* low cristobalite (SiO2), under uniaxial strain of -1.5% in the [001] direction: DFT-PBE (remark: without LO-TO splitting) ω_max(Γ) 1167 1/cm; vs measured: unstrained SiO2 (P41212): highest zone-centre phonon = 1196 cm⁻¹ (powder, infrared spectroscopy)
* rock-salt ScSb in Fm-3m, on the lattice of ScBi: DFT-PBEsol (remark: without LO-TO splitting) ω_max(Γ) 191 1/cm
* RuAl5 in Amm2: MACE-MPA-0 (machine-learned potential) (remark: without LO-TO splitting) ω_max(Γ) 328 1/cm
* 3R-CuInO2, +1.6% biaxial (11-20) strain at constant perpendicular cell length: SevenNet-l3i5 (machine-learned potential) (remark: without LO-TO splitting) ω_max(Γ) 579 1/cm; vs measured: unstrained CuInO2 (3-layer polytype, R-3m): highest zone-centre phonon = 678 cm⁻¹ (powder, Raman)